First-principles data

C5 Si4 Sn1 in R3m, no. 160, (0001) in-plane biaxial strain of +3%; PET-OMAD-S+D3(BJ) (machine-learned potential); volume: 11.8 Å³ per atom
Br1 Cs1 F1 in I4/mmm, no. 139, (001) in-plane biaxial strain of +0.75%; GGA-PBE; volume: 30.8 Å³ per atom
GaAs (gallium arsenide), (110) in-plane biaxial strain of -1%; PBE+D4; volume: 22.6 Å³ per atom; vs experiment: unstrained GaAs (F-43m): volume = 22.59 Å³/atom (diffraction)
As3 Ga4 P1 in Amm2, no. 38; PET-OMat-S (machine-learned potential); volume: 23.1 Å³ per atom